Computed values

formula  space group  system  theory  remark  result  measured
sodium ferrite (NaFeO2)  Pna21  -  r²SCAN+U  -  calculated least direct gap 3.57 eV  -
VMnLiF6  P42nm  -  r²SCAN+U  -  volume 11.7 Å³/atom  volume = 11.72 Å³/atom (293 K, diffraction)
Nb2Fe5O12  R3  -  r²SCAN+rVV10  -  calculated band gap 0.00 eV  -
Ni3Ba2C6  P-3m1  -  r²SCAN+rVV10  the magnetic order is undecided  largest atomic moment 0.48 μB; magnetisation 0.05 T; size of the spin polarisation at Fermi level 14 %; lead of parallel spins over the best other order 0.0 meV per magnetic atom  -
InF  P4/nmm  no spin  r²SCAN+U+rVV10  -  volume 18.4 Å³/atom  -
Fe4Sr4O11  Pmmm  -  r2SCAN meta-GGA  -  density 5.50 g/cm³; energy above competing phases 28 meV/atom; cohesive energy 5.32 eV/atom; states at Fermi level 0.07 per eV per atom  -
Ga3Pd7  C2/m  -  GGA-PBE  -  volume 15.1 Å³/atom  -
Ca2SbTeI5  C2/m  -  r²SCAN+rVV10  -  volume 39.2 Å³/atom  -
Ru3IrSi2  P4/mmm  -  GGA-PBE  -  volume 13.2 Å³/atom  -
NaB2AsO6  R-3  -  r2SCAN meta-GGA  -  density 3.68 g/cm³; energy above competing phases 28 meV/atom; cohesive energy 5.42 eV/atom  -
MoIBr3  P21/m  -  r²SCAN+rVV10  -  density 4.78 g/cm³; energy above competing phases 29 meV/atom; cohesive energy 2.97 eV/atom  -
ordered Cs0.625Na0.375Br  Pmmm  -  G0W0 with the Bethe-Salpeter equation (from r²SCAN)  -  calculated optical gap by G0W0 and the Bethe-Salpeter equation 5.66 eV; energy of the lowest direct exciton by G0W0 and the Bethe-Salpeter equation 5.68 eV; calculated binding energy of the exciton that the optical gap counts 0.72 eV  -